{"formula": "TlIrS2", "sg": "P6_3/mmc", "xc": "PBEsol", "cell volume per atom [A^3/atom]": 19.8}
{"formula": "AgZn5", "sg": "Cmmm", "xc": "r²SCAN", "cell volume per atom [A^3/atom]": 14.7}
{"formula": "Zr2NbFe2", "sg": "Immm", "xc": "HSE06", "cell volume per atom [A^3/atom]": 16.7}
{"formula": "AlB2As3", "sg": "P6_3mc", "xc": "PBEsol", "cell volume per atom [A^3/atom]": 16.5}
{"formula": "NiFe", "sg": "P4_2/mmc", "case": "initial structure: P42/mmc", "xc": "EAM (force field)", "cell volume per atom [A^3/atom]": 11.3, "experimental value": "NiFe (P4/mmm): volume = 11.49 Å³/atom (diffraction)"}
{"formula": "Sn3CGe2", "sg": "P-4m2", "case": "+1.5% uniaxial strain along [001]", "xc": "PET-OMAD-S (machine-learned potential)", "cell volume per atom [A^3/atom]": 23.8}
{"formula": "LuFeZn4", "sg": "F-43m", "xc": "HISS", "cell volume per atom [A^3/atom]": 16.0}
{"formula": "HgZnSeTe", "sg": "Pmn2_1", "case": "uniaxially strained by -0.5% along [100]", "xc": "Stillinger-Weber (force field)", "cell volume per atom [A^3/atom]": 27.8}
{"formula": "Ti3Ru", "sg": "Fm-3m", "case": "pressure: 2.5 GPa", "xc": "PET-OMat-S (machine-learned potential)", "cell volume per atom [A^3/atom]": 15.4}
{"formula": "RbKCo4Te4", "sg": "C2/m", "case": "(110)-layered antiferromagnetic order", "xc": "PBEsol", "cell volume per atom [A^3/atom]": 22.8}
{"formula": "RbLiWO4", "sg": "P6_3", "xc": "B1WC", "cell volume per atom [A^3/atom]": 18.3}
{"formula": "CH3F", "sg": "P2_1/c", "xc": "r2SCAN+D3(BJ)", "cell volume per atom [A^3/atom]": 8.9}
{"formula": "ZrSnSe2S2", "sg": "P-4", "case": "pressure: 1.5 GPa", "xc": "r²SCAN", "cell volume per atom [A^3/atom]": 28.5}
{"formula": "C4H5ClN2O4", "sg": "P2_1/c", "case": "pressure: 4.5 GPa", "xc": "rVV10", "cell volume per atom [A^3/atom]": 8.7, "experimental value": "C4H5ClN2O4 (P21/c) at ambient pressure: volume = 10.63 Å³/atom (294 K, diffraction)"}
{"formula": "Cs2AuH5", "sg": "I4mm", "case": "-1% biaxial strain parallel to (001)", "xc": "MS2", "cell volume per atom [A^3/atom]": 22.8}
{"formula": "Zr3Se", "sg": "Cmcm", "xc": "vdW-DF-cx", "cell volume per atom [A^3/atom]": 20.5}
{"formula": "LuRuZn4", "sg": "F-43m", "xc": "PBEsol", "cell volume per atom [A^3/atom]": 14.6}
{"formula": "BaAlCuS3", "sg": "Cmcm", "xc": "PBEsol", "cell volume per atom [A^3/atom]": 19.5}
{"formula": "LiYbCd", "sg": "P-6m2", "case": "uniaxially strained by -3% along [11-20]", "xc": "PBEsol", "cell volume per atom [A^3/atom]": 23.8}
{"formula": "spinel CoFe2O4", "sg": "Fd-3m", "case": "at 6 GPa", "xc": "PET-OMat-S (machine-learned potential)", "cell volume per atom [A^3/atom]": 10.8}
{"formula": "1T-palladium disulfide", "xc": "rev-vdW-DF2", "cell volume per atom [A^3/atom]": 17.1, "experimental value": "PdS2 (Pbca): volume = 18.99 Å³/atom (diffraction)"}
{"formula": "body-centered cubic vanadium", "case": "uniaxially strained by +0.75% along [111]", "xc": "MACE-MPA-0 (machine-learned potential)", "cell volume per atom [A^3/atom]": 13.2, "experimental value": "unstrained V (Im-3m): volume = 13.86 Å³/atom (diffraction)"}
{"formula": "Ti3Nb3Ge4", "sg": "Amm2", "xc": "r²SCAN", "cell volume per atom [A^3/atom]": 16.3}
{"formula": "CsLi2AsO4", "sg": "I-42m", "xc": "PBEsol", "cell volume per atom [A^3/atom]": 14.6}